When Mg2Pb (Fm-3m) is measured, the formation enthalpy is -52.72 kJ/mol (antifluorite, 300 K). According to MACE-MPA-0 (machine-learned potential), antifluorite Mg₂Pb has a formation enthalpy of -0.05 eV/atom.
At the SevenNet-0 (machine-learned potential) level, trigonal Nb₂Mn (P-3m1) shows a formation enthalpy of 0.05 eV/atom.
According to PW91, monoclinic Zr₂Ti₂NbN₅ (C2/m) (remark: doubtful: it includes the strain energy of another functional's geometry) has a formation enthalpy of -1.83 eV/atom.
In the lab, Sc2O3 (Ia-3) shows a formation enthalpy of -1905 kJ/mol. According to MACE-MPA-0 (machine-learned potential), rhombohedral Sc₂O₃ (R-3) has a formation enthalpy of -3.61 eV/atom.
In the lab, CdS (F-43m) shows a formation enthalpy of -147.6 kJ/mol (powder, 298 K, oxide melt drop solution calorimetry). At the PBE+D3(BJ) level, zincblende CdS (remark: doubtful: it includes the strain energy of another functional's geometry) shows a formation enthalpy of -0.69 eV/atom.
At the GGA-PBEsol level, cubic Mg₃Sb₂P₄ (P-43m) shows a formation enthalpy of -0.08 eV/atom.
Experimentally, WTe2 (Pmn21) has a formation enthalpy of -0.131 eV/atom (single crystal, 298.15 K, fluorine combustion calorimetry). At the r2SCAN meta-GGA level, 2H-WTe₂ (remark: doubtful: it includes the strain energy of another functional's geometry) shows a formation enthalpy of -0.10 eV/atom.
According to GGA-PBEsol, rhombohedral Al₂NP (R3m) has a formation enthalpy of -0.70 eV/atom.
At the GGA-PBEsol level, KBiS2 (R-3m) shows a formation enthalpy of -0.84 eV/atom.
According to GGA-PBEsol, tetragonal TiNbCN (I-4m2) has a formation enthalpy of -1.21 eV/atom.
According to PW91, orthorhombic PtPd₃Ni₂Si₃ (Amm2) (remark: doubtful: it includes the strain energy of another functional's geometry) has a formation enthalpy of -0.62 eV/atom.
According to MS2, HfFeGe (P-62m) (remark: doubtful: it includes the strain energy of another functional's geometry) has a formation enthalpy of -0.55 eV/atom.
At the PET-OMat-S+D3(BJ) (machine-learned potential) level, orthorhombic ordered W₀.₅Mo₀.₅Se₂ (Pmma) shows a formation enthalpy of -0.62 eV/atom.
At the SevenNet-l3i5 (machine-learned potential) level, HfZrN2 (P-6m2) shows a formation enthalpy of -1.72 eV/atom.
According to PET-OMat-S (machine-learned potential), PtNiSi (P3m1) has a formation enthalpy of -0.53 eV/atom.
At the r²SCAN+D3(BJ) level, monoclinic InGaS₃ (Cm) (remark: doubtful: it includes the strain energy of another functional's geometry) shows a formation enthalpy of -0.76 eV/atom.